First-principles data

| compound | symmetry | case | functional | result | observed |
|---|---|---|---|---|---|
| Y3GaO6 | Cmc2_1 | uniaxial [100] strain of +0.8% | DFT-r2SCAN | computed smallest direct gap 4.416 eV | unstrained Y3GaO6 (Cmc21): band gap = 5.49 eV (powder, UV-visible absorption) |
| W2MoSe4Te2 | P-6m2 | - | DFT (LDA) | computed smallest direct gap 0.899 eV | - |
| Cu2HgZrS2Te2 | C2 | -0.75% uniaxial strain along [001] | DFT-HSE06 | computed smallest direct gap 1.147 eV; strain energy per atom 0.163 meV per atom; uniaxial tensile stress (negative in compression) -0.213 GPa | - |
| SrO2 | I4/mmm | uniaxial [100] strain of +2% | r2SCANh | computed smallest direct gap 4.203 eV | - |
| C2H8ClNOGe | P-1 | 4.5 GPa | DFT (LDA) | computed smallest direct gap 3.974 eV | - |
| SnSSe | Pm | - | r2SCAN+rVV10 | computed smallest direct gap 1.104 eV | - |
| wolframite-type InVO4 | - | (001) biaxial strain, ε = +2.4% | r2SCAN0 | computed smallest direct gap 4.031 eV | - |
| phenacite-type Zn2GeO4 | - | -3% [0001] uniaxial strain, lateral dimensions fixed | AM05 | computed smallest direct gap 2.291 eV | unstrained Zn2GeO4 (R-3): band gap = 4.9 eV (300 K) |
| rhombohedral Al4C3 | - | applied [1-100]–[11-20] shear of +1.2% | DFT-HSE06 | computed smallest direct gap 2.899 eV; harmonic average of the effective mass of holes over crystal directions 0.736 m0; strain energy per atom 0.576 meV per atom; τ 1.374 GPa | - |
| Zn4O3Se | I-42m | in the Zn4O3S lattice | DFT-HSE06 | computed smallest direct gap 1.922 eV | - |
| Ga3Al2As5 | I-4m2 | - | DFT-PBEsol | computed smallest direct gap 0.925 eV | Al0.40Ga0.60As (alloy, F-43m): band gap = 1.92 eV (film, 296 K, band-edge photoluminescence peak energy, composition by AES) |
| NaFeAlH6 | P312 | (0001) biaxial strain, ε = -1.5% | DFT-HSE06 | computed smallest direct gap 3.586 eV; strain energy per atom 2.369 meV per atom; mean in-plane normal stress in the tension-positive convention -2.741 GPa | - |
| Lu2S3 | Pnma | - | r2SCAN+rVV10 | computed smallest direct gap 0.927 eV | - |
| ordered GaTe0.625Se0.375 | Pm | ordered Pm structure with 53% unlike-atom pairs | B3PW91 | computed smallest direct gap 1.569 eV | - |
| Ti2ZnBr4 | C2/m | in the Ti2HgBr4 lattice | HSE12s | computed smallest direct gap 0.571 eV | - |
| C14H14N4O6 | P-1 | 3 GPa | RS-DDH | computed smallest direct gap 4.807 eV | - |